DFT results

As measured, V2O5 (Pmmn) has a smallest direct gap of 2.3 eV (powder, diffuse reflectance). As measured, V2O5 (rhombic, Pmmn) has a density of 3.357 g/cm³ (291 K). According to HSE06+D3, V<sub>2</sub>O<sub>5</sub> [Pnma] has a calculated minimum direct band gap of 3.32 eV, a density of 3.61 g cm⁻³ and a signed distance to the hull of all other phases (positive above) of 38 meV/atom.
At the r2SCAN level, an Ac<sub>2</sub>GaAlO<sub>6</sub>(3 1 0) slab [P4/mmm] shows a valence band maximum below the vacuum level of 5.26 eV.
At the r2SCAN level, a La<sub>4</sub>Sc<sub>4</sub>PSe<sub>10</sub>Br(0 1 1) slab [P1] shows a specific surface energy of 0.60 J m-2.
At the r2SCAN level, AgF<sub>3</sub> [P3<sub>2</sub>21] shows a modulus of elasticity in shear of 12 GPa and an E-modulus of 31 GPa.
According to r2SCAN+rVV10, BiScO<sub>4</sub> [P-1] has a volume of 12.6 A^3/atom.
At the r2SCAN+rVV10 level, Ac<sub>5</sub>Mg<sub>2</sub>AlSi<sub>2</sub>N<sub>10</sub> [P2<sub>1</sub>/m] shows a density of 7.95 g cm⁻³, a signed distance to the hull of all other phases (positive above) of 15 meV/atom and a cohesion energy of 5.65 eV per atom.
According to r2SCAN+rVV10, CsNaLiBi [P-3m1] has an incompressibility of 14 GPa.
According to r2SCANh, WSi<sub>2</sub>N<sub>4</sub> [P6<sub>3</sub>/mmc] has a calculated E<sub>g</sub> of 2.59 eV.
According to r2SCAN, Gd<sub>2</sub>YMg<sub>2</sub>Si<sub>3</sub>O<sub>11</sub>N [I-4] has a density of 5.38 g cm⁻³.
At the HSE06 level, Li<sub>16</sub>O<sub>7</sub>(O<sub>2</sub>) [I4/mmm] shows a magnetic moment of 0.00 μB/atom.
According to r2SCAN, TlLa<sub>4</sub>AlTiTa<sub>4</sub>O<sub>20</sub> [P2<sub>1</sub>] has a ΔH<sub>f</sub> of -3.28 eV per atom.
According to r2SCAN, KCu<sub>3</sub>Zr<sub>2</sub>O<sub>6</sub> [C2/m] has a density of 4.77 g cm⁻³, a signed distance to the hull of all other phases (positive above) of 73 meV/atom and a cohesion energy of 5.63 eV per atom.
According to HSEsol, Hg<sub>4</sub>BeSe<sub>5</sub> [I-4] has a calculated minimum direct band gap of 0.57 eV, a density of 7.87 g cm⁻³ and a signed distance to the hull of all other phases (positive above) of 20 meV/atom.
According to r2SCAN, Eu<sub>3</sub>GaO [Pm-3m] has an incompressibility of 52 GPa.
At the r2SCAN level, an YFe<sub>3</sub>(01-12) slab [R-3m] shows a specific surface energy of 1.69 J m-2.
According to HSE06, Ba<sub>2</sub>Ca(O<sub>2</sub>)<sub>3</sub> [C2/c] has a calculated E<sub>g</sub> of 3.88 eV.
At the r2SCAN level, Ni<sub>6</sub>GaGe [Fm-3m] shows a ΔH<sub>f</sub> of -0.26 eV per atom.
According to r2SCAN, Sc<sub>2</sub>Ru<sub>3</sub>RhAl<sub>4</sub> [P4/mmm] has a magnetic moment of 0.00 μB/atom.
According to r2SCAN, the triclinic PbPr6O20P4(010) surface [P-1] (against: InP) (remark: about 1.6 eV less on a face of like energy; a learned potential puts a cut that couldn't be used 0.09 J/m² lower; 4f levels left out) has a VBM depth below vacuum (semi-local functional) of 7.89 eV.
According to r2SCAN+rVV10, Cs<sub>3</sub>Ta<sub>14</sub>W<sub>8</sub>Sn<sub>2</sub>Sb<sub>4</sub> [C2/m] has a magnetic moment of 0.00 μB/atom.
At the r2SCAN+rVV10 level, a CuAu-type InGaAs<sub>2</sub>(1 1 0) slab shows a specific surface energy of 0.91 J m-2.
According to r2SCAN+U, Be<sub>2</sub>NiAl<sub>2</sub>GeO<sub>8</sub> [Pmc2<sub>1</sub>] has a ΔH<sub>f</sub> of -2.68 eV per atom.
At the HSE06+D3 level, HgMo<sub>2</sub>Te<sub>4</sub> [R-3m] shows a volume of 23.9 A^3/atom.
At the derived from a search for surface states (r2SCAN+rVV10) level, chalcopyrite AgAlTe<sub>2</sub> (remark: may differ on a face or cut of like energy) shows a surface band gap as a percentage of the bulk gap at the semi-local level of 98 %.
At the r2SCAN+rVV10 level, MnP-type IrSi shows an incompressibility of 237 GPa.
At the r2SCAN level, LaSbS3 [Pna21] shows a density of 4.62 g cm⁻³, a signed distance to the hull of all other phases (positive above) of 22 meV/atom and a cohesion energy of 4.44 eV per atom.
According to r2SCAN, a La<sub>3</sub>GaO(3 1 0) slab [Pm-3m] has a specific surface energy of 0.95 J m-2.
At the r2SCAN level, ZnBeSe<sub>2</sub> [Pmc2<sub>1</sub>] shows a density of 4.86 g cm⁻³, a signed distance to the hull of all other phases (positive above) of 23 meV/atom and a cohesion energy of 3.45 eV per atom.
At the r2SCAN level, Nd<sub>2</sub>Ir<sub>2</sub>O<sub>7</sub> [Fd-3m] (remark: 4f moments left out) shows a magnetic moment of 0.00 μB/atom.
According to DD-RSH-CAM with spin-orbit coupling, Cs<sub>2</sub>AgLuCl<sub>6</sub> [Fm-3m] has a calculated E<sub>g</sub> of 7.38 eV.
At the G0W0 from r2SCAN (with r2SCAN's spin-orbit coupling added) level, AsS<sub>3</sub> [I2<sub>1</sub>3] shows a calculated direct bandgap E<sub>g</sub>,dir (G0W0 with SOC) of 3.51 eV and a calculated E<sub>g</sub>,dir − E<sub>g</sub> (G0W0+SOC) of 0.03 eV.
At the r2SCAN level, C15 HfCo2 [Fd-3m] shows a magnetic moment of 0.68 μB/atom.